- Mg6Rh5Ag (space group Cmmm): DFT (r2SCAN) volume per atom 15 A^3/atom
- C12H10Cl3NO3S (space group P2_1/m): r2SCAN+rVV10 volume per atom 11 A^3/atom
- Ca2Rh3AlSi4 (space group P-4m2): DFT (r2SCAN) volume per atom 17 A^3/atom
- LaMg2Bi2 (space group P-3m1): r2SCAN+rVV10 volume per atom 30 A^3/atom
- Y12Cu6Ga (space group Im-3): DFT (r2SCAN) volume per atom 25 A^3/atom
- CoRuSi (space group P4/nmm): DFT (r2SCAN) volume per atom 12 A^3/atom
- Sc4PdZn2Ga (space group R-3m): DFT (r2SCAN) volume per atom 18 A^3/atom
- V4RuRh3 (space group Pmc21): DFT (r2SCAN) volume per atom 14 A^3/atom
- Pb2O(OH)I (space group C2/m): r2SCAN+rVV10 volume per atom 25 A^3/atom
- Ta6WRh (space group Pm-3): DFT (r2SCAN) volume per atom 17 A^3/atom
- TlAuS2 (space group P4/mbm): r2SCAN+rVV10 volume per atom 24 A^3/atom
- MoSi2-type Zr2Pd: DFT (r2SCAN) volume per atom 20 A^3/atom; vs lab value: volume 19.87 Å³/atom (diffraction)
- Tb2Fe2Si2C (space group C2/m): DFT (r2SCAN) volume per atom 16 A^3/atom
- Ca2BiCrO6 (space group P2_1/m): r2SCAN+U volume per atom 12 A^3/atom
- RaZrN2 (space group P4/nmm): DFT (r2SCAN) volume per atom 19 A^3/atom
- LiHfSnS4 (space group Imma): DFT (r2SCAN) volume per atom 22 A^3/atom